DFT results

PET-OMAD-S (machine-learned potential) run on RuLaNaH₆ in F4̄3m, no. 216 finished: aggregate compressional wave velocity V_P = 4.388 km/s, polycrystalline shear wave velocity = 2.356 km/s, Debye characteristic temperature from elastic data = 356.6 K
PET-MAD-S 1.6 (machine-learned potential) run on GaInZnSe₂STe in P1, no. 1 finished: volume per atom = 26.9 Å³/atom
DFT-LDA run on Cr2Ta2C3 in C2/m, +1% biaxial strain in the (010) plane finished: N(E) within ~0.2 eV of E_F = 0.490 states/eV per atom
r2SCAN meta-GGA run on scheelite-type MoBaO₄ in I4₁/a, no. 88, ε_[100] = +1.6%, uniaxial finished: frequency of the lowest Γ-point optical mode (negative values denote imaginary frequencies) = 77.82 1/cm, average electronic part of the relative permittivity = 3.370, n_∞ (orientational average) = 1.836
PET-OMat-S+D3(BJ) (machine-learned potential) run on SnCs₂Cl₅Br in I4mm, no. 107 finished: VRH shear modulus G = 5.91 GPa, isotropic Young's modulus in the Voigt–Reuss–Hill (VRH) scheme = 15.11 GPa, C11 = 20.41 GPa, C12 = 5.49 GPa, C13 = 8.68 GPa, C33 = 15.88 GPa
LAK run on Ti2RuMoC4 in P2/m (remark: doubtful: it includes the strain energy of another functional's geometry) finished: E_f = -0.28 eV atom⁻¹
DFT (PBEsol) run on In2Te5 in I4/m finished: volume per atom = 33.2 Å³/atom; vs experimental value: In2Te5 (C2/c): volume = 35.19 Å³/atom (diffraction)
PET-MAD-S 1.6 (machine-learned potential) run on ZnHg4SSe4 in Imm2 finished: volume per atom = 27.5 Å³/atom
HSEsol run on Sr2CuPdCl8 in Fmmm (remark: not the ground state) finished: aggregate compressional wave velocity V_P = 4.103 km/s, polycrystalline shear wave velocity = 2.022 km/s, Debye characteristic temperature from elastic data = 233.0 K
rev-vdW-DF2 run on PtHfS₂ in R3̄m, no. 166 finished: calculated bandgap energy = 0.00 eV
r2SCAN+D3(BJ) run on GaSCl in R3m, no. 160 (remark: doubtful: two programs disagree under rev-vdW-DF2) finished: c-axis κ_lat at 300 K = 1.569 W/m-K
r2SCAN+rVV10+SOC run on NbTaP₂ in Pmm2, no. 25, biaxially strained by -0.75% in the (010) plane finished: N(E) within ~0.2 eV of E_F = 0.089 states/eV per atom, strain energy = 1.951 meV per atom, average of the two in-plane principal stresses (tension taken as positive) = -2.655 GPa
PET-OMat-S (machine-learned potential) run on BaLaGa2Ge2 in P-3m1 (remark: without LO-TO splitting) finished: highest phonon wavenumber at q = 0 (without LO–TO splitting) = 225 1/cm
DFT-LDA run on AgCd₂Fe in P4/mmm, no. 123, biaxially strained by +2% in the (001) plane finished: magnetic moment per atom = 0.60 μ_B/atom
DFT (PBEsol) run on PbHgS in P3m1, no. 156 finished: E_f = -0.23 eV atom⁻¹
MACE-MPA-0 (machine-learned potential) run on SnMg₄Sb in P4/mmm, no. 123 finished: C44 = 10.34 GPa, Poisson's ratio (Voigt–Reuss–Hill average) = 0.376, aggregate compressional wave velocity V_P = 3.931 km/s, polycrystalline shear wave velocity = 1.754 km/s, Debye characteristic temperature from elastic data = 198.0 K